DFT results

1. Cs2SrSn4 intermetallic in R3m, No. 160: GGA-PBE volume 42 Å³ per atom
2. zirconium cobalt silicide ZrCoSi in P4/nmm, No. 129: r²SCAN volume 15 Å³ per atom
3. magnesium hafnium oxide Mg2HfO4 in Imma, No. 74: r²SCAN volume 12 Å³ per atom
4. cerium cobalt silicide CeCoSi in P4/nmm, No. 129: r²SCAN volume 19 Å³ per atom
5. Li7Ti2Ag6 intermetallic in I4/mmm, No. 139: GGA-PBEsol volume 16 Å³ per atom
6. europium gallium fluoride EuGaF5 in P21, No. 4: r2SCAN+rVV10 volume 13 Å³ per atom
7. Sr3BiO3Br3 in Pmm2, No. 25: HSEsol volume 24 Å³ per atom
8. lanthanum chromium germanide LaCrGe3 in P63/mmc, No. 194: GGA-PBE volume 19 Å³ per atom; vs observed: volume = 19.20 Å³/atom (295 K, diffraction)
9. Ba2CuBS4 in Fddd: GGA-PBE volume 23 Å³ per atom
10. CrB-type HfNi, non-spin-polarized: r²SCAN volume 16 Å³ per atom
11. Y12Pd2Cd3 intermetallic in I4/mmm, No. 139: r²SCAN volume 28 Å³ per atom
12. ordered Hg0.5Cd0.5Te in P-4m2, No. 115: r2SCAN+rVV10 volume 35 Å³ per atom